Within PET-OMAD-S (machine-learned potential), Ta2W2Nb (space group I4mm, tetragonal) is found to have a volume of 17 Å3/atom. Within r2SCAN+D3(BJ), BaSrBiF (space group P4/nmm) is found to have a volume of 32 Å3/atom. Within GGA-PBEsol, CaAuC2 (space group Amm2) is found to have a volume of 15 Å3/atom. Cu4HfTe4 (space group I-42m, tetragonal) was studied in PET-OMAD-S (machine-learned potential), where its volume equals 24 Å3/atom. Within vdW-DF3-opt2, K2AgSbO4 (space group I-4) (-1% biaxial strain in the (001) plane) is found to have a volume of 18 Å3/atom. Within r²SCAN, Sr2PdAl2Ga (space group P-6m2, hexagonal) is found to have a volume of 26 Å3/atom. CsPN2 (space group Fd-3m, cubic) was studied in r²SCAN, where its volume equals 14 Å3/atom. Within PET-MAD-S 1.6 (machine-learned potential), In2Al2N3As (space group Pm) (-3% biaxial strain in the (001) plane) is found to have a volume of 15 Å3/atom. wurtzite CdSe (space group P63mc, hexagonal) (-1% [1-100] uniaxial strain) was studied in BEEF-vdW, where its volume equals 31 Å3/atom. Experimentally, unstrained CdSe (P63mc) has a volume of 28.05 Å³/atom (diffraction). Within r2SCAN+rVV10, ScGaAl2N4 (space group Cmmm) (at 4 GPa) is found to have a volume of 9 Å3/atom. Within GGA-PBEsol, SbAu3 (space group Pmmn, orthorhombic) is found to have a volume of 19 Å3/atom. MgZn5Se2Te4 (space group P3m1, trigonal) was studied in r²SCAN, where its volume equals 27 Å3/atom. Al2W5 (space group R-3m) was studied in PET-OMAD-S (machine-learned potential), where its volume equals 15 Å3/atom. Ru4Zn3NiP4 (space group P-43m, cubic) was studied in BEEF-vdW, where its volume equals 14 Å3/atom. Within GGA-PBEsol, CuSi (space group Immm) is found to have a volume of 14 Å3/atom. Within GFN1-xTB (tight binding), GeSi5C6 (space group P31m) is found to have a volume of 11 Å3/atom.